First-principles data

Compound; Symmetry; System; experimental value; Method; Remark; Result
orthorhombic AgYSSe; Cmm2; -; -; PET-OMat-S (machine-learned potential); -; E_form -1.3 eV/atom
hexagonal Li2Ni3Ba; P6/mmm; -; -; GGA-PBEsol; -; "basal-plane ρλ 15.68 10⁻¹⁶ Ω m²; ρ0 × λ (∥ c) 30.59 10⁻¹⁶ Ω m²; ν_VRH 0.323; polycrystalline longitudinal sound velocity 4.058 km s⁻¹; isotropic aggregate VS 2.075 km s⁻¹; θD from the mean sound velocity 279.9 K"
orthorhombic PtPdScY; Amm2; in the YScPdCu lattice; -; HSE; -; "electronic DOS in a window of about ±0.2 eV centered on the Fermi energy 0.516 states/eV per atom; average Fermi velocity 5.108 10⁵ m/s"
Rh3Ga2Al; P4/mmm; -; -; GGA-PBEsol; -; "electronic DOS in a window of about ±0.2 eV centered on the Fermi energy 0.389 states/eV per atom; Voigt–Reuss–Hill shear modulus 81.86 GPa; VRH Young's modulus 217.6 GPa; stiffness matrix element C11 299.5 GPa; stiffness matrix element C12 168.6 GPa; stiffness matrix element C13 169.7 GPa"
tetragonal Mg2BC2; I4/mmm; -; -; GGA-PBEsol; -; "a 3.234 angstrom; c-axis lattice parameter 10.93 angstrom; ρ 2.425 g/cm^3; average nearest-neighbour interatomic distance 1.772 angstrom"
rhombohedral AlZnPSe; R3m; +2.4% biaxial strain in (0001), no Poisson relaxation; -; GGA-PBEsol; without LO-TO splitting; highest Γ-point phonon frequency 404 cm^-1
HgBe5S3Se3; P3m1; -; -; BEEF-vdW; -; calculated VBM–CBM gap 1.2 eV
monoclinic Al2HgSe2Te2; C2; -; -; DD-r²SCANH; -; calculated lowest direct bandgap 2.187 eV
trigonal Zr2WS3Se3; P3m1; -; -; rVV10; -; mean atomic volume 23 Å³/atom
CaSnSe2; P4/mmm; -; -; r²SCAN; -; "a 4.232 angstrom; c-axis lattice parameter 5.979 angstrom; ρ 4.911 g/cm^3; average nearest-neighbour interatomic distance 2.990 angstrom"
hexagonal MgSnSe2; P63mc; -; -; rVV10; -; calculated VBM–CBM gap 0.9 eV
tetragonal ordered Ge0.25Si0.75; I-42d; uniaxial strain ∥ [100]: +3%; Ge0.25Si0.75 (diamond-type random alloy, Fd-3m): highest zone-centre phonon 502 cm⁻¹ (film, 300 K, Raman scattering); HSE; without LO-TO splitting; highest Γ-point phonon frequency 500 cm^-1
Y2Sc2GaN5; Immm; -; -; GGA-PBEsol; -; mean atomic volume 12 Å³/atom
orthorhombic BeHg4Se4Te; Imm2; -; -; MACE-MPA-0 (machine-learned potential); -; E_form -0.2 eV/atom
LiMgTlF4; I4mm; -; -; optB88-vdW; -; E_form -3.0 eV/atom
rhombohedral Pd3Ca2Si; R-3m; -; -; HSE; -; calculated VBM–CBM gap 0.0 eV
orthorhombic Li2Na2Cs4TeSe3; Fmm2; -; -; GGA-PBEsol; -; E_form -1.1 eV/atom
orthorhombic InSc5N6; Pmmm; -; -; r²SCAN; -; mean atomic volume 12 Å³/atom
hexagonal TlAgS; P-6m2; -; TlAgS (Pnma): formation enthalpy -72.91 kJ/mol, or -0.2519 eV/atom (298 K, EMF); GGA-PBEsol; -; E_form -0.2 eV/atom
rhombohedral MoS2; -; strained +1.2% in shear between [1-100] and [0001]; -; HSE06+D3; -; "average nearest-neighbour interatomic distance 2.381 angstrom; minimum first-shell coordination distance d_min of S 2.380 angstrom; largest S–ligand distance in the first coordination shell 2.382 angstrom"
tetragonal SnAgAu2; I-4m2; -; -; GGA-PBEsol; without LO-TO splitting; highest Γ-point phonon frequency 139 cm^-1
Ca2ZnY; P4mm; -; -; HISS+SOC; -; calculated VBM–CBM gap 0.0 eV
cubic Co4ZrSc; F-43m; -; -; GGA-PBEsol; -; "Drude plasma energy ħω_p averaged over directions 3.131 eV; orientationally averaged ρλ figure of merit 11.32 10⁻¹⁶ Ω m²; ν_VRH 0.302; polycrystalline longitudinal sound velocity 6.277 km s⁻¹; isotropic aggregate VS 3.343 km s⁻¹; θD from the mean sound velocity 473.8 K"
hexagonal ordered Si0.5Sn0.5; P63mc; biaxially strained by -1.5% in the (0001) plane; -; r²SCAN; -; "strain-induced change in total energy 6.046 meV/atom; average in-plane stress (tensile positive) -2.432 GPa"